Simulation summary

Calculations on AlB₂N₂P (Imm2, no. 44) (-3.6% equibiaxial strain in (001)) with GGA-PBEsol yield a lattice constant a of 2.466 Å, a b-axis lattice constant of 4.066 Å, a lattice constant c of 14.72 Å, a crystal density of 2.421 g/cm^3, a mean distance to the closest neighbouring atom of 1.579 Å and a shortest Al nearest-neighbour distance of 1.856 Å.
As measured, NaOH (Cmcm) has a density of 2.03 g/cm³. Calculations on sodium hydroxide (NaOH) (Pbcm, no. 57) with GGA-PBE yield a crystal density of 2.195 g/cm^3, a mean distance to the closest neighbouring atom of 1.439 Å, a lattice constant a of 3.200 Å, a b-axis lattice constant of 6.041 Å, a lattice constant c of 6.262 Å and a min. NN distance for Na of 2.365 Å.
Calculations on ordered Hf₀.₂₅Zr₀.₂₅Ti₀.₅O₂ (Pmm2, no. 25) (shear strain of +3% between the [001] and [010] directions) with HSE yield a theoretical minimum direct energy gap of 3.760 eV.
With GGA-PBE, we obtain for AlZnIr₄B₄ (C2/m, no. 12) a density of electronic states g(E) within roughly 0.2 eV on either side of the Fermi level of 0.213 states/eV per atom.
Calculations on AlCo₂Ru (Fm3̄m, no. 225) with GGA-PBEsol yield a volume of 12.0 Å³/atom.
Calculations on ordered Ge₀.₅Si₀.₅O₂ (C2, no. 5) (C2-ordered, unlike-pair fraction 38%) with PBEsol+D3(BJ) (remark: doubtful: it includes the strain energy of another functional's geometry) yield a total energy minus that of the C2 configuration in which 75% of pairs are unlike of -7.518 meV per atom.
Measurements on SiO2 (P41212) find a highest zone-centre phonon of 1196 cm⁻¹ (powder, infrared spectroscopy). Calculations on α-cristobalite SiO2 (P41212) with MACE-MPA-0+D3(BJ) (machine-learned potential) (remark: without LO-TO splitting) yield a highest optical phonon frequency at Γ of 1145 cm⁻¹.
With PET-MAD-S 1.6 (machine-learned potential), we obtain for TaSiC2 (R3m) (remark: without LO-TO splitting) a highest optical phonon frequency at Γ of 785 cm⁻¹.
Calculations on ordered Zr₀.₅Ti₀.₅O₂ (P2₁2₁2, no. 18) (-1% equibiaxial strain in (010)) with GGA-PBE yield a first-shell Zr bond distance (max.) of 2.214 Å and a (010) out-of-plane strain of 0.897 %.
Calculations on BaSi₆N₈ (Imm2, no. 44) with GGA-PBEsol (remark: without LO-TO splitting) yield a highest optical phonon frequency at Γ of 1108 cm⁻¹.
With mBJ, we obtain for CaSrHf2O6 (Amm2) a harmonic mean of the directional hole effective masses of 1.570 mₑ.
With PET-OMat-S (machine-learned potential), we obtain for Ni₂OSe (R3̄m, no. 166) (remark: without LO-TO splitting) a highest optical phonon frequency at Γ of 344 cm⁻¹.
Calculations on HgZnCd₂Mg₂Te₆ (P1, no. 1) with r²SCAN yield a volume of 33.6 Å³/atom.
With GGA-PBE, we obtain for PtCo₆Mn (P4/mmm, no. 123) (+1.5% equibiaxial strain in (100)) (remark: doubtful: the average over energy may be far from the value at the Fermi level itself, and can even change the other way) a density of electronic states g(E) within roughly 0.2 eV on either side of the Fermi level of 1.566 states/eV per atom and a degree of spin polarisation around E_F of -22.71 %.
With GGA-PBE, we obtain for VMo3Ge4Si4 (Imm2) a volume of 14.3 Å³/atom.
As measured, Al2SiO5 (Pnma) has a band gap of 9.1 eV (single crystal, XPS valence edge plus core-level electron energy loss onset). Calculations on Al₂SiO₅ (C2/c, no. 15) with GGA-PBE yield a theoretical minimum direct energy gap of 5.441 eV.
With PBE+D3, we obtain for bismuth antimonide (BiSb) (P2₁/m, no. 11) (-1% [001] uniaxial strain) (remark: doubtful) a total energy per atom referenced to zero strain of 0.808 meV per atom.
Calculations on ScNbO4 (P-4m2) (on the lattice of AlNbO4) with LDA yield a mean distance to the closest neighbouring atom of 1.973 Å and an average distance from the Sc site to its 4 nearest neighbors of 2.006 Å.
With GGA-PBEsol, we obtain for ordered Cd₀.₅Hg₀.₅Se (P4̄m2, no. 115) a VRH shear modulus G of 14.70 GPa, a Young's modulus (Voigt–Reuss–Hill average) of 40.29 GPa, a single-crystal elastic constant C11 of 76.72 GPa, a single-crystal elastic constant C12 of 32.62 GPa, a single-crystal elastic constant C13 of 46.35 GPa and a single-crystal elastic constant C33 of 62.28 GPa.
Measurements on WSSe (P3m1) find an optical gap of 1.89 eV (film, 1 layer, 4 K, reflectance contrast and photoluminescence). With GW (G₀W₀@PBE), we obtain for WSSe (P-3m1) (-1% uniaxial strain along [11-20]) (remark: doubtful) a theoretical bandgap energy of 1.20 eV.
With r²SCAN, we obtain for PdPtSi (F4̄3m, no. 216) a volume of 15.4 Å³/atom.
Calculations on A15 V₃Ge (Pm3̄n, no. 223) with TPSS yield a density of electronic states g(E) within roughly 0.2 eV on either side of the Fermi level of 1.522 states/eV per atom.
Calculations on Ta2TiMoS8 (Pmm2) with optB88-vdW yield an E_f of -1.27 eV atom⁻¹.
Calculations on GaAl3P2As2 (Pm) (+1.6% uniaxial strain along [001]) with GGA-PBEsol yield a volume of 21.8 Å³/atom.
With rVV10, we obtain for Pb2LaNbO6 (Pmm2) a volume of 17.8 Å³/atom.
In experiments on Pt (Fm-3m), the volume is 15.09 Å³/atom (diffraction). Calculations on Pt (Fm-3m) with r²SCAN yield a volume of 15.3 Å³/atom.
With GGA-PBE, we obtain for ZnWO4 (P2/c) (-1% biaxial strain in the (100) plane) (remark: doubtful) a harmonic mean of the directional hole effective masses of 2.086 mₑ.
With r²SCAN, we obtain for RuNiSi2 (P4/mmm) (at 6 GPa) a frequency of the lowest Γ-point optical mode (negative values denote imaginary frequencies) of 134.2 cm⁻¹.
With PBE+D3(BJ), we obtain for 1T'-TaTe2 (C2/m) (+2% uniaxial strain along [100]) a first-shell Ta bond distance (max.) of 2.893 Å and a mean lateral strain ε_lat of -0.409 %.
Calculations on alpha-silicon nitride with LAK yield a harmonic mean of the directional hole effective masses of 1.432 mₑ.
In experiments on Te (P3221), the shear modulus is 16 GPa (trigonal), the Young's modulus is 41.2 GPa (A8) and the Poisson's ratio is 0.33 (hexagonal). With PBE+D3(BJ), we obtain for trigonal Te (P3221) a VRH shear modulus G of 23.68 GPa, a Young's modulus (Voigt–Reuss–Hill average) of 58.25 GPa, an energy per atom referenced to the P3121 structure of 0.00 meV per atom and a ν_H of 0.230.
Calculations on Zn₂K (Fd3̄m, no. 227) with GGA-PBEsol yield a volume of 22.4 Å³/atom.